Simulation summary

We ran r2SCAN+D4 on GeSeS [P21/c] and found that its shear modulus is 7 GPa and its E-modulus is 19 GPa.

When an Y<sub>8</sub>(CN<sub>2</sub>)<sub>3</sub>N<sub>6</sub>(101) slab [P2<sub>1</sub>/m, #11] is calculated with r²SCAN, the r2SCAN energy change on adsorption of CH<sub>4</sub> without dissociation is -0.20 eV.

We ran r²SCAN on Sr<sub>4</sub>H<sub>2</sub>O<sub>3</sub> [R-3m, #166] and found that its shear modulus is 39 GPa and its E-modulus is 98 GPa.

When interstitial C (C<sub>i</sub>) in G-phase Zr<sub>6</sub>Pd<sub>16</sub>Si<sub>7</sub> is calculated with r²SCAN, the binding energy of a single interstitial C atom is 1.66 eV, the relaxation volume Ω<sub>rel</sub> of an interstitial carbon atom is -0.7 Å³ and the net cell magnetic moment change ΔM for one added C atom is 0.00 Bohr magnetons.

We ran r2SCAN+U on ZnMnTeO6 [P42nm] and found that its maximum local magnetic moment is 2.68 Bohr magnetons, its spontaneous magnetization is 0.37 T and its energy of the lowest non-ferromagnetic order relative to the ferromagnetic state is 8 meV per magnetic atom.

When the (001) surface of Ta5WCrC5 [I4mm] is calculated with r²SCAN, the DFT-r2SCAN adsorption energy of atomic hydrogen is -0.31 eV, the DFT-r2SCAN adsorption energy of atomic sulfur is -1.30 eV and the difference in adsorption energies (H minus S) at the r²SCAN level is 0.99 eV.

When Sc<sub>3</sub>AlO<sub>6</sub> [R3, #146] is calculated with r²SCAN, the formation energy per atom is -3.65 eV/atom.

When Al<sub>3</sub>AsS<sub>3</sub> [Pmm2, #25] is calculated with HSE06, the calculated band-gap energy is 2.62 eV.

We ran r²SCAN on MgNi [Cmcm, #63] and found that its V/N is 15.5 Å^3/atom.

We ran r²SCAN on Mg<sub>9</sub>W<sub>12</sub>(OH)<sub>2</sub>S<sub>24</sub>I<sub>4</sub>Cl<sub>12</sub> [P3, #143] and found that its magnetic moment is 0.00 μB/atom.

We ran r²SCAN on Nb2Ga5Ge [P-4m2] and found that its shear modulus is 59 GPa and its E-modulus is 153 GPa.

When Ba<sub>8</sub>Bi<sub>3</sub>AsSe<sub>2</sub> [P1, #1] is calculated with r²SCAN, the K<sub>0</sub> is 27 GPa.

When LuSc<sub>2</sub>WRu<sub>4</sub> [R-3m, #166] is calculated with r²SCAN, the V/N is 16.3 Å^3/atom.

When Tl4Ca8FeTiNb10O39 [P1] is calculated with r2SCAN+U, the density is 5.24 g/cm³ and the energy above the convex hull of competing phases is 36 meV/atom.

When Pd<sub>5</sub>SnP [P4/mmm, #123] is calculated with r²SCAN, the density is 10.37 g/cm³, the energy above the convex hull of competing phases is -34 meV/atom, the E<sub>coh</sub> per atom is 4.43 eV/atom and the density of states at the Fermi energy is 0.44 per eV per atom.

We ran r2SCAN+rVV10 on 4Hb-tantalum(IV) selenide and found that its V/N is 22.0 Å^3/atom. In the lab, it shows a volume of 21.67 Å³/atom (diffraction).

We ran r²SCAN on Lu<sub>2</sub>Hf<sub>3</sub>ZrC<sub>3</sub>N<sub>3</sub> [Pmma, #51] and found that its magnetic moment is 0.00 μB/atom.

When SrCdB<sub>8</sub>O<sub>14</sub> [Pm, #6] is calculated with r²SCAN, the density is 4.29 g/cm³, the energy above the convex hull of competing phases is 22 meV/atom and the E<sub>coh</sub> per atom is 6.44 eV/atom.

We ran r²SCAN on a TiTa<sub>2</sub>C<sub>3</sub>(103) slab [Immm, #71] and found that its γ<sub>surf</sub> is 1.79 J/m^2.

We ran r²SCAN on Mg<sub>6</sub>HgIn [P-6m2, #187] and found that its K<sub>0</sub> is 47 GPa.

When ordered ZnTe<sub>0.5</sub>Se<sub>0.5</sub> [R3m, #160] is calculated with r2SCAN+rVV10, the calculated band-gap energy is 1.03 eV. Measurements on ZnTe0.5Se0.5 (alloy, F-43m) find a band gap of 2.3 eV.

We ran band alignment (HSE06, as a correction to r2SCAN) on a BaBi<sub>6</sub>O<sub>4</sub>(PO<sub>4</sub>)<sub>4</sub>(001) slab [P-1, #2] and found that its E<sub>CBM</sub> − E<sub>CBM</sub>(InP) at the HSE06 level is 2.38 eV, its hole barrier height Φ<sub>h</sub> from InP (HSE06) is 1.14 eV and its HSE06 limiting barrier height from InP at the most stable surface is 1.14 eV.

When a Mg<sub>8</sub>PtCd<sub>7</sub>Sn<sub>16</sub>P<sub>32</sub>(311) slab [P-4, #81] is calculated with r²SCAN (remark: may be polar), the γ<sub>surf</sub> is 0.83 J/m^2.

We ran r²SCAN on a Pd<sub>30</sub>Rh<sub>6</sub>Te<sub>23</sub>(001) slab [P1, #1] (remark: on the first side of (001), next to Pd) and found that its activation barrier E<sub>a</sub> for H<sub>2</sub>S(ads) dissociation calculated with the r2SCAN functional is 0.63 eV and its r2SCAN dissociative adsorption energy of H<sub>2</sub>S (adjacent fragments) is -0.15 eV.

When interstitial H in Ba3Sr9Bi4I4Br8 [P4/mmm] is calculated with r2SCAN, against HSE06's band edges, the defect donor level below the conduction band edge is 1.32 eV, the acceptor charge transition level referenced to the VBM is 0.26 eV, the depth of the defect's deepest level from the nearer band edge is 0.26 eV and the H⁺ interstitial formation energy at the valence band edge is 1.30 eV.

We ran a learned potential, on a structure that the potential relaxed and DFT didn't on Ho16ScCo31Si32 [P-42m] and found that its volume after relaxation with a machine-learning interatomic potential instead of DFT is 14.54 Å^3/atom, its E<sub>f</sub> (MLIP energy and geometry, not DFT-relaxed) is -0.797 eV/atom and its ΔE<sub>MLIP</sub> vs. competing phases (MLIP-relaxed, not DFT-relaxed) is 24 meV/atom.

When a BaLaSbO(001) slab [P4/nmm, #129] is calculated with r2SCAN+rVV10, the VBM depth below vacuum is 3.62 eV.

We ran r²SCAN on Tl2Cr2O7 [R3m] and found that its formation energy per atom is -1.49 eV/atom.

We ran r2SCAN+rVV10 on Co<sub>4</sub>Zn<sub>3</sub>Ga<sub>7</sub> [P6<sub>3</sub>/mmc, #194] and found that its V/N is 13.4 Å^3/atom.

When EuHg<sub>7</sub>Zn<sub>8</sub>Se<sub>8</sub>S<sub>8</sub> [R3m, #160] is calculated with HSEsol, the maximum local magnetic moment is 6.82 Bohr magnetons and the spontaneous magnetization is 0.11 T.

We ran HSE06 on Cd<sub>16</sub>Ga<sub>16</sub>O<sub>15</sub>N<sub>16</sub>Te [P1, #1] and found that its formation energy per atom is -0.74 eV/atom.

We ran the study of doping limits (r2SCAN, against HSE06's band edges) on monoclinic LiAgZn₄Al₂O₈ [Pc] and found that its E<sub>C</sub> − E<sub>F</sub> at the n-type doping limit is 1.04 eV, its p-type pinning energy relative to the VBM is 1.57 eV and its doping limit (lesser of n-type and p-type) is 1.04 eV.